DFT results

Task: estimate the r²SCAN result for Nb4SiBi2 in #140.
Answer: mean atomic volume 20.0 Å^3/atom

Task: estimate the PET-MAD-S 1.6 (machine-learned potential) result for SnSe3 in #11.
Answer: mean atomic volume 28.2 Å^3/atom

Task: estimate the MACE-MPA-0 (machine-learned potential) result for Ba2CuAuAs2 in C2/m.
Answer: mean atomic volume 27.0 Å^3/atom

Task: estimate the r²SCAN result for YPb3 in Pm-3m.
Answer: mean atomic volume 28.7 Å^3/atom
In the lab, it shows a volume of 27.89 Å³/atom (diffraction).

Task: estimate the PET-OMat-S (machine-learned potential) result for paolovite (Pd2Sn).
Answer: mean atomic volume 17.3 Å^3/atom

Task: estimate the optPBE-vdW result for CdZnSe2 in Pmn21.
Answer: mean atomic volume 26.9 Å^3/atom

Task: estimate the BEEF-vdW result for Nb2Ir2In in #127.
Answer: mean atomic volume 17.9 Å^3/atom

Task: estimate the r²SCAN result for Mg3Hf2 in #166.
Answer: mean atomic volume 22.7 Å^3/atom

Task: estimate the r²SCAN result for TlInF3 in #12.
Answer: mean atomic volume 18.5 Å^3/atom

Q: What does HSE06 give for Hf2TiN2 in #12?
A: The mean atomic volume is 13.0 Å^3/atom.

Task: estimate the r²SCAN result for CsRbIrClBr5 in #44.
Answer: mean atomic volume 32.5 Å^3/atom

Task: estimate the PET-MAD-S 1.6 (machine-learned potential) result for Y2Sc4AsS5 in P1.
Answer: mean atomic volume 19.4 Å^3/atom